Simulation summary

Q: What does r2SCAN give for MgAlF5 [C2/c]?
A: The volume is 11.2 Å³ per atom.

Task: estimate the r2SCAN result for CsMgBi [#194].
Answer: volume 43.5 Å³ per atom

Task: estimate the r²SCAN+rVV10 result for AgMgPS4 [#82].
Answer: volume 21.0 Å³ per atom

Task: estimate the r2SCAN result for MgGaCrO4 [#74].
Answer: volume 10.4 Å³ per atom

Task: estimate the r²SCAN+rVV10 result for RuVO2F6 [#1].
Answer: volume 12.1 Å³ per atom

Q: What does r2SCAN give for Ba4AgTa3O12 [#148]?
A: The volume is 14.7 Å³ per atom.

Task: estimate the r2SCAN result for Ac3Cu4Ge4 [#71].
Answer: volume 21.6 Å³ per atom

Q: What does r2SCAN give for Ta2Ge2C [#164]?
A: The volume is 15.9 Å³ per atom.

Q: What does r2SCAN give for Al7O10 [#12]?
A: The volume is 10.3 Å³ per atom.

Q: What does r²SCANh give for KAcTe2 [R-3m]?
A: The volume is 41.7 Å³ per atom.

Q: What does r2SCAN give for CsAuO2 [#63]?
A: The volume is 24.7 Å³ per atom.

Task: estimate the r2SCAN result for Cs4La7Th5Ge10Se14 [#156].
Answer: volume 30.8 Å³ per atom

Task: estimate the r²SCAN+rVV10 result for Si2O3S [#12].
Answer: volume 25.6 Å³ per atom

Q: What does r2SCAN give for FeV3N4 [#187]?
A: The volume is 8.5 Å³ per atom.

Task: estimate the r2SCAN result for Ir5PtBeZnAl4 [#44].
Answer: volume 13.1 Å³ per atom

Task: estimate the r2SCAN result for MgInI3 [#63].
Answer: volume 36.3 Å³ per atom

Q: What does r²SCAN+rVV10 give for RaPo [#225]?
A: The volume is 49.6 Å³ per atom.

Task: estimate the r2SCAN result for Y2WO6 [#150].
Answer: volume 13.3 Å³ per atom
When Y2WO6 (P212121) is measured, the volume is 12.98 Å³/atom (diffraction).

Q: What does r2SCAN give for Hf3N4 [#55]?
A: The volume is 11.8 Å³ per atom.
Measurements on Hf3N4 (I-43d) find a volume of 10.75 Å³/atom (diffraction).

Q: What does r2SCAN give for BaNb8O14 [#164]?
A: The volume is 12.3 Å³ per atom.

Q: What does PBEsol give for Hf5BN3 [#156]?
A: The volume is 13.2 Å³ per atom.

Task: estimate the r²SCAN+rVV10 result for Ti2Te3S [Pm].
Answer: volume 25.8 Å³ per atom

Task: estimate the r2SCAN result for Hf9Ta7N24 [#148].
Answer: volume 12.2 Å³ per atom

Task: estimate the r2SCAN result for MgZrN2 [#166].
Answer: volume 11.5 Å³ per atom